Task: estimate the DFT (PBE) result for the (101) KInTe2 surface in I4/mcm (11.1 Å film).
Answer: calculated smallest direct gap 1.349 eV

Q: What does LDA+U give for a (110) slab of wakefieldite (YVO4) (5.0 Å film)?
A: The calculated smallest direct gap is 3.242 eV.
When bulk YVO4 (I41/amd) is measured, the optical gap is 4.0 eV (approximate absorption edge).

Q: What does PBE0@PBE give for the (010) HfZrO4 surface in Pmmn (7.1 Å film)?
A: The calculated smallest direct gap is 6.213 eV.

Q: What does r2SCAN meta-GGA give for the (001) ZrTiO4 surface in P2/c (12.7 Å film)?
A: The calculated smallest direct gap is 2.701 eV.
Experimentally, bulk ZrTiO4 (alloy, Pbcn) has a band gap of 3.65 eV (diffuse reflectance at room temperature).

Q: What does PBE0@PBE give for the (11-20) LaYO3 surface in P3m1 (3.8 Å film)?
A: The calculated smallest direct gap is 5.310 eV.

Q: What does DFT-LDA give for the (001) rock-salt NaF surface (9.3 Å film)?
A: The calculated smallest direct gap is 5.774 eV.
When bulk NaF (NaCl structure, Fm-3m) is measured, the band gap is 11.6 eV.

Q: What does HSE06@PBE give for InGaS3 in Cc?
A: The calculated smallest direct gap is 2.310 eV.
Experiment gives InGaS3 (P61) a band gap of 2.73 eV (imaging spectroscopic ellipsometry).

Q: What does HSE06 hybrid DFT give for the (001) surface of CsGaS2-mC16 in C2/c (13.8 Å film)?
A: The calculated smallest direct gap is 3.687 eV.

Q: What does PBE+D4 give for a (11-20) surface slab of GaSb (about 8 Å thick)?
A: The calculated smallest direct gap is 1.325 eV.

Q: What does HSE06@PBE give for Na5SrCaP3 in I-4m2?
A: The calculated smallest direct gap is 1.443 eV.

Q: What does HSE06@PBE give for the (100) Al5P2As3 surface in Imm2 (4.0 Å film)?
A: The calculated smallest direct gap is 2.803 eV.

Task: estimate the HSE06@PBE result for the (010) surface of Hg3O2Cl2 in P21/c (10.6 Å film) (remark: doubtful: the cells may differ in a second way, such as a distortion that only some of them made, so their differences needn't come from the stated change).
Answer: calculated smallest direct gap 3.272 eV

Q: What does HSE06 hybrid DFT give for the (110) InAlN2 surface in I-42d (5.0 Å film)?
A: The calculated smallest direct gap is 1.880 eV.
Measurements on Al0.5In0.5N (alloy, wurtzite, P63mc) find an optical gap of 2.56 eV (film, sputtered on sapphire, degenerate n-type 10^20-10^21 cm-3, Burstein-Moss shifted).

Q: What does HSE06@PBE give for the (110) rock-salt LiCl surface in Fm-3m (12.6 Å film)?
A: The calculated smallest direct gap is 6.373 eV.
In experiments on bulk LiCl (rock-salt, Fm-3m), the band gap is 9.5 eV (approximate).

Task: estimate the HSE06 hybrid DFT result for the (0001) β-Si3N4 surface (4.4 Å film).
Answer: calculated smallest direct gap 2.522 eV
When bulk Si3N4 (cubic spinel, Fd-3m) is measured, the band gap is 4.8 eV (powder, soft X-ray absorption and emission spectroscopy).

Task: estimate the HSEsol result for HfTiO4 in I-4m2.
Answer: calculated smallest direct gap 4.006 eV